{"compound": "TiSi (titanium monosilicide)", "space_group": "Fm-3m, #225", "method": "DFT (PBE)", "density [g/cm³]": 3.818, "mean distance to the nearest neighbour [Å]": 2.547, "lattice constant a [Å]": 5.093, "mean distance from the Si site to its 6 nearest neighbours [Å]": 2.547, "experimental value": "TiSi (orthorhombic, Pnma): density 4.34 g/cm³ (printed as specific gravity)"}
{"compound": "rock-salt scandium mononitride", "system": "biaxially strained by -3% in the (001) plane", "method": "DFT (PBEsol)", "lowest optical phonon at the zone centre (negative if imaginary) [cm⁻¹]": 216.5}
{"compound": "ordered SnS0.5Se0.5", "space_group": "R-3m, #166", "method": "DFT (PBEsol)", "lattice constant a [Å]": 4.136, "lattice constant c [Å]": 20.24, "density [g/cm³]": 5.789, "mean distance to the nearest neighbour [Å]": 2.904, "shortest distance from S to its first shell of neighbours [Å]": 2.883, "longest distance from S to its first shell of neighbours [Å]": 2.883}
{"compound": "Li2TaNbO6", "space_group": "C2/c", "method": "DFT (PBE)", "remark": "doubtful: it includes the strain energy of another functional's geometry", "energy relative to the C2/m order [meV/atom]": 0.670}
{"compound": "TiSe (titanium(II) selenide)", "space_group": "P6_3/mmc, #194", "system": "biaxially strained by +2.4% in the (0001) plane", "method": "WC", "density of states within about 0.2 eV of the Fermi level [states/eV per atom]": 0.716, "mean Fermi velocity [10⁵ m/s]": 2.534}
{"compound": "simple cubic elemental selenium", "space_group": "Pm-3m, #221", "system": "at 4 GPa", "method": "PBE+D4", "density of states within about 0.2 eV of the Fermi level [states/eV per atom]": 0.454, "mean Fermi velocity [10⁵ m/s]": 16.82}
{"compound": "ZrHfO4", "space_group": "P4/mmm", "method": "DFT (r2SCAN)", "volume [Å³/atom]": 10.9}
{"compound": "InAgO", "space_group": "P4/mmm", "system": "on the lattice of InNaO", "method": "DFT (PBEsol)", "density of states within about 0.2 eV of the Fermi level [states/eV per atom]": 0.244, "mean Fermi velocity [10⁵ m/s]": 5.689}
{"compound": "O4TiV", "space_group": "I-4m2, #119", "system": "relaxed from F222", "method": "DFT (PBE)", "density [g/cm³]": 3.984, "mean distance to the nearest neighbour [Å]": 1.927, "lattice constant a [Å]": 3.767, "lattice constant c [Å]": 9.567, "shortest distance from V to another atom [Å]": 1.919}
{"compound": "Ga3NP2", "space_group": "Cmc2_1, #36", "method": "DFT (PBEsol)", "electron effective mass [m_e]": 0.35}
{"compound": "BaO6Ru2Sr", "space_group": "P4/mmm, #123", "method": "DFT (PBE)", "density of states within about 0.2 eV of the Fermi level [states/eV per atom]": 0.474, "spin polarisation near the Fermi level [%]": -1.16}
{"compound": "HfZrGe2O8", "space_group": "Cmm2", "method": "DFT (PBEsol)", "hole mass (harmonic mean over directions) [m_e]": 1.918}
{"compound": "Ru2NiGe2Si", "space_group": "P3m1", "system": "at 6 GPa", "method": "DFT (PBE)", "density of states within about 0.2 eV of the Fermi level [states/eV per atom]": 0.955}
{"compound": "ReMoO6", "space_group": "P4/mmm", "system": "+2.4% biaxial strain in the (001) plane, other dimensions held", "method": "DFT (PBEsol)", "density of states within about 0.2 eV of the Fermi level [states/eV per atom]": 0.168, "mean in-plane stress, positive in tension [GPa]": 13.91}
{"compound": "AuCu3-type YSn3", "space_group": "Pm-3m", "method": "DFT (PBEsol)", "mean Fermi velocity [10⁵ m/s]": 7.230, "shear modulus (Hill average) [GPa]": 21.62, "Young's modulus (Hill average) [GPa]": 58.46, "elastic constant C11 [GPa]": 81.19, "elastic constant C12 [GPa]": 58.35, "elastic constant C44 [GPa]": 33.09}
{"compound": "Bi2I2MnP2", "space_group": "R-3m, #166", "method": "DFT-LDA", "theoretical band gap [eV]": 0.00}
{"compound": "ordered Cd0.25Zn0.75S", "space_group": "P3m1, #156", "system": "-1.2% [1-100] uniaxial strain", "method": "HSE06@PBE", "theoretical band gap [eV]": 2.65, "experimental value": "Cd0.25Zn0.75S (alloy, P63mc): band gap 3.2 eV (film, optical absorption)"}
{"compound": "C2Co6MgTi", "space_group": "P4/mmm, #123", "method": "MACE-MPA-0 (machine-learned potential)", "bulk modulus [GPa]": 193}
{"compound": "cuprous bromide-IV", "space_group": "P4/nmm, #129", "system": "biaxially strained by +1.5% in the (001) plane", "method": "hybrid DFT (HSE06)", "remark": "doubtful: the cell may not be fully relaxed", "theoretical band gap [eV]": 2.43, "experimental value": "unstrained CuBr (F-43m): band gap 3.08 eV"}
{"compound": "Nb4C3N", "space_group": "Fmm2", "method": "LAK", "density of states within about 0.4 eV of the Fermi level [states/eV per atom]": 0.613}
{"compound": "Pb6S5Se", "space_group": "C2/m, #12", "system": "under biaxial strain of +3% in the (001) plane, other dimensions fixed", "method": "PET-OMat-S (machine-learned potential)", "energy relative to the unstrained cell [meV/atom]": 16.56, "mean in-plane stress, positive in tension [GPa]": 2.985}
{"compound": "AlRuTaTi", "space_group": "P4mm, #99", "method": "DFT (PBE)", "density [g/cm³]": 9.189, "mean distance to the nearest neighbour [Å]": 2.716, "lattice constant a [Å]": 2.969, "lattice constant c [Å]": 7.317, "mean distance from the Al site to its 14 nearest neighbours [Å]": 3.022}
{"compound": "ReSe4Sn", "space_group": "P-6m2, #187", "method": "PBE+D3(BJ)", "volume [Å³/atom]": 22.3}
{"compound": "fluorite-type cobalt disilicide", "space_group": "Fm-3m, #225", "system": "under biaxial strain of -2.25% in the (110) plane, other dimensions fixed", "method": "revPBE", "density of states within about 0.2 eV of the Fermi level [states/eV per atom]": 0.341, "mean Fermi velocity [10⁵ m/s]": 7.401, "energy relative to the unstrained cell [meV/atom]": 17.84, "mean in-plane stress, positive in tension [GPa]": -10.22}